Q: What does rSCAN give for a sheet of Ga2Te2ClI (+3% biaxial strain in its plane) (remark: doubtful)?
A: The CBM depth below vacuum is 4.62 eV.

Q: What does SevenNet-l3i5 (machine-learned potential) give for Hf2CoNi3Si4 in C222 (-2.25% biaxial strain in the (100) plane)?
A: The energy difference ΔE with respect to the unstrained lattice is 11.87 meV/atom and the mean in-plane stress (negative in compression) is -6.166 GPa.

Q: What does PBE give for vanadium niobium carbide (VNbC2) in P4/mmm?
A: The bulk elastic modulus is 296 GPa.

Q: What does rigid-ion Morse (force field) give for strontium zirconium titanium oxide (Sr3ZrTi2O9) in P-3m1 (under biaxial strain of +1.5% in the (11-20) plane)?
A: The volume per atom is 13.0 Å³ per atom.

Task: estimate the r²SCAN+D3(BJ) result for BiSbSe2Te in R3m.
Answer: volume per atom 29.8 Å³ per atom

Task: estimate the r2SCAN result for intermetallic WMn2Al in Fm-3m.
Answer: density of states within about 0.2 eV of the Fermi energy 0.838 states/eV per atom, Fermi velocity averaged over the Fermi surface 2.440 10⁵ m/s, spin polarization near the Fermi level -2.85 % and largest local magnetic moment (spin contribution) 2.789 Bohr magnetons

Q: What does r2SCAN give for intermetallic ZrTiSn2 in Pmn21 (under biaxial strain of -0.75% in the (010) plane)?
A: The volume per atom is 21.5 Å³ per atom.

Task: estimate the rev-vdW-DF2 result for intermetallic Pt2ZnSn in F-43m (pressurized to 8 GPa).
Answer: volume per atom 16.4 Å³ per atom

Task: estimate the HSE06 result for 2H-tungsten(IV) selenide (under biaxial strain of -1% in the (0001) plane) (remark: doubtful: the step to a band edge, which was taken from another method's bands, may not hold here).
Answer: calculated minimum direct energy gap 2.316 eV
Measurements on unstrained WSe2 (P63/mmc) find a smallest direct gap of 1.62 eV (spectroscopic ellipsometry).

Q: What does PBE+SOC give for a sheet of SbNbC2 (-1.2% uniaxial strain in its plane, at right angles to a shortest lattice vector)?
A: The calculated E_gap is 0.69 eV.

Q: What does PBEsol give for tin zirconium hafnium oxide (Sn2ZrHfO6) in P4/mmm (remark: doubtful)?
A: The directional harmonic mean hole mass ⟨1/mh*⟩⁻¹ is 0.394 m0.

Q: What does rev-vdW-DF2 give for Ge2Ga2Se5 in P-3m1 (at 2 GPa)?
A: The volume change is -4.043 %.